At the r2SCAN meta-GGA level, the (013) surface plane of zirconium manganese germanide (ZrMnGe) (space group Pnma) shows a work function of 3.9 eV. At the r2SCAN meta-GGA level, the (11-26) surface of Ti3MoFe8 (space group R3m) shows a surface energy of 2.6 J/m2. At the r²SCAN+U level, h-FeLuO3 (space group P63cm) shows a density of 7.69 g/cm³. In experiments on FeLuO3 (Pnma), the density is 8.46 g/cm³ (single crystal, X-ray density, X-ray diffraction). At the r2SCAN meta-GGA level, Sr2WO4S (space group Pbcm) shows a net moment of 0.0 μB/atom. At the PBEsol+DMFT at 600 K, paramagnetic level, Mg5Mn3O8 (space group R-3m) (double counting: following, bands: pbesol, kelvin: 600) shows a gap of the paramagnet by DMFT of 4.1 eV, a paramagnet's largest lasting local moment along one axis by DMFT of 4.83 μB and a largest instantaneous local moment along one axis by DMFT of 4.85 μB. According to r²SCAN+U+rVV10, CuAgK4SiF12 (space group P2/m) has a largest atomic moment of 0.80 μB and a magnetisation of 0.00 T. At the r²SCAN+U+rVV10 level, CoSn2O6 (space group Pbcn) shows a net moment of 0.0 μB/atom. At the HSE06 with spin-orbit coupling level, ZnAg2SiS4 (space group P1) shows an excess of the least direct gap over the band gap by HSE06 with spin-orbit coupling of 0.04 eV and a narrowing of HSE06's band gap by spin-orbit coupling of 0.02 eV. At the PET-OMat, harmonic, on a structure that the potential relaxed and DFT didn't level, copper ruthenium oxide (Cu2RuO5) (space group P2/m) shows a lowest optical phonon at Γ (negative if imaginary) by a learned potential of 80 cm⁻¹, a highest phonon at Γ without the LO shift by a learned potential of 712 cm⁻¹, a lowest phonon among the waves that double the cell (negative if imaginary) by a learned potential of 35 cm⁻¹, a most imaginary phonon (negative, or 0 if there is none) by a learned potential of 0 cm⁻¹, a top of the phonon spectrum by a learned potential of 720 cm⁻¹ and a mean phonon frequency by a learned potential of 336 cm⁻¹. At the r2SCAN meta-GGA level, sodium calcium arsenide (NaCaAs) (space group P-62m) shows a shear modulus of 32 GPa and a Young's modulus of 76 GPa. At the r2SCAN meta-GGA level, chromium sulfide (Cr2S3) (space group R-3c) shows a largest atomic moment of 2.79 μB, a magnetisation of 0.82 T and a lead of parallel spins over the best other order of 24.4 meV per magnetic atom. In experiments on Cr2S3 (β, R-3), the ordered moment is 1.82 μB (for Cr, 4.2 K, Cr III site). According to r2SCAN meta-GGA, the (001) surface plane of lithium manganese carbide (LiMnC) (space group P4/nmm) has a surface energy of 0.8 J/m2. At the HSE06 hybrid DFT level, CrTlCsGeBr6 (space group I4/m) shows a theoretical band gap of 0.9 eV. At the r2SCAN meta-GGA level, zirconium titanium oxide (ZrTiO4) (space group P21/c) shows a shear modulus of 77 GPa and a Young's modulus of 195 GPa. As measured, ZrTiO4 (alloy, Pbcn) has a Young's modulus of 161 GPa (impulse excitation on ceramics of several porosities). According to r2SCAN meta-GGA, strontium titanium oxide (Sr3TiO5) (space group C2/c) (nonmagnetic calculation) has a volume of 15 Å³/atom. At the r²SCAN+rVV10, at 300 K with vibrations level, sodium neodymium bismuth oxide (Na5Nd3Bi2O10) (space group P-1) shows a volume at 300 K with vibrations by r2SCAN of 15.29 Å³ per atom. According to r²SCAN+rVV10, terbium thulium osmium telluride (TbTm4OsTe4) (space group P21/m) (remark: 4f moments left out) has a net moment of 0.0 μB/atom. At the r²SCAN+rVV10 level, Mn6CN2 (space group I41/amd) shows a net moment of 0.0 μB/atom. At the r2SCAN meta-GGA level, titanium cobalt hydride (TiCo2H6) (space group Immm) shows a volume of 6 Å³/atom. At the r2SCAN meta-GGA level, Mo5Si3C (space group P63/mcm) shows an energy of formation of -0.3 eV/atom. According to r2SCAN meta-GGA, PtSi2O6 (space group C2/c) has a density of 5.64 g/cm³, an energy above competing phases of 130 meV/atom and a cohesive energy of 5.65 eV/atom. According to r²SCAN+rVV10, CoPtGa2Te6 (space group Pm) has an energy of formation of -0.3 eV/atom. According to r²SCAN+DMFT at 600 K with a fixed double counting, paramagnetic, titanium niobium carbide (Ti2NbC3) (space group Pnma) has a paramagnet's gap by DMFT of 0.0 eV, a mass enhancement by DMFT of 1.06, an electronic heat capacity coefficient γ by DMFT, per formula unit of 3.4 mJ/(mol K²), a largest instantaneous local moment along one axis by DMFT of 1.63 μB and a paramagnet's largest lasting local moment along one axis by DMFT of 0.07 μB. According to r²SCAN+U, NiY2SiO6 (space group Cmc21) has a volume of 14 Å³/atom.